Simulation summary

Task: estimate the DFT (PBE) result for ZnNi2Sm (No. 51) (remark: 4f levels left out).
Answer: calculated E_gap 0.0 eV

Task: estimate the HSE06 hybrid DFT result for Y2BiAlO6 (Cmc21).
Answer: calculated E_gap 4.5 eV

Q: What does HSE06 hybrid DFT give for Tl2SnF6 (P-3m1)?
A: The calculated E_gap is 5.5 eV.

Q: What does HSE06 hybrid DFT give for GaTlO2 (No. 19)?
A: The calculated E_gap is 3.7 eV.

Task: estimate the HSEsol result for NbS2I2 (No. 12).
Answer: calculated E_gap 2.2 eV

Q: What does r2SCAN meta-GGA give for AuPtK (No. 63)?
A: The calculated E_gap is 0.0 eV.

Q: What does HSE06 hybrid DFT give for YAsTe (No. 62)?
A: The calculated E_gap is 0.6 eV.

Q: What does HSE06 hybrid DFT give for LiZnPS4 (lithium zinc thiophosphate) (No. 82)?
A: The calculated E_gap is 3.9 eV.
As measured, it has an optical gap of 3.38 eV (at an unstated temperature).